formula  symmetry  system  method  remark  result  experiment
CdAu2GeTe4  Pmm2  -  DFT (LDA)  -  near-Fermi-level density of states (DOS, window half-width ≈ 0.4 eV) 0.370 states/eV per atom  -
lithium hydroxide  R3m  -  SevenNet-l3i5 (machine-learned potential)  -  average volume per atom 8 Å³ per atom  LiOH (P4/nmm): volume = 9.08 Å³/atom (diffraction)
chromium silver sulfide (Cr2AgS4)  Fd-3m  parallel spins  DFT (r2SCAN)  -  largest local magnetic moment (spin contribution) 2.773 μ_B  -
gallium indium nitride (Ga5InN6)  Pmm2  -  GFN1-xTB (tight binding)  -  Voigt–Reuss–Hill shear modulus 48.58 GPa; Young's modulus (Voigt–Reuss–Hill average) 124.6 GPa; ν_VRH 0.282; empirically predicted hardness H_V 7.335 GPa; aggregate compressional wave velocity V_P 5.343 km/s; polycrystalline transverse sound velocity 2.943 km/s  -
intermetallic Zr2MnHg  P4/mmm  under 7.5 GPa  hybrid DFT (HSE06)  -  near-Fermi-level density of states (DOS, window half-width ≈ 0.2 eV) 0.583 states/eV per atom; avg. Fermi velocity v_F 3.721 10⁵ m/s  -
Zr2Sc2Se3S3  Pm  -  hybrid DFT (HSE06)  -  theoretical energy band gap 0.0 eV  -
vanadium pentasulfide  P2_1/m  +0.5% [010] uniaxial strain  PBEsol+DMFT  -  largest screened d-shell local moment in the paramagnetic phase 0.069 μ_B; largest instantaneous d-shell magnetic moment 1.754 μ_B; quasiparticle mass enhancement 1.164  -
Ni8Li3ZnGe4  I4/mmm  -  DFT (PBEsol)  -  ΔH_f -0.2 eV per atom  -
cubic nickel oxide  -  (001)-plane biaxial strain: +0.8%  WC  not the ground state  total magnetic moment per atom 0.8 μB/atom  -
barium zincate  P3_121  (10-10)-plane biaxial strain: -1.6%  hybrid DFT (HSE06)  -  cell length c 6.624 Å; volumetric mass density 5.866 g/cm3; avg. NN distance r_NN 2.102 Å; shortest bond length from Zn to its first coordination sphere 1.924 Å; first-shell Zn bond distance (max.) 2.030 Å; lattice strain perpendicular to the (10-10) planes 1.630 %  unstrained BaZnO2 (hexagonal, distorted low-quartz type, P3121): c = 6.734 Å
NbRu5Ge4  P4/mmm  -  optB88-vdW  -  near-Fermi-level density of states (DOS, window half-width ≈ 0.2 eV) 0.460 states/eV per atom  -
indium copper sulfide (InCuS)  Pnma  -  SCAN0  doubtful  theoretical energy band gap 1.3 eV  -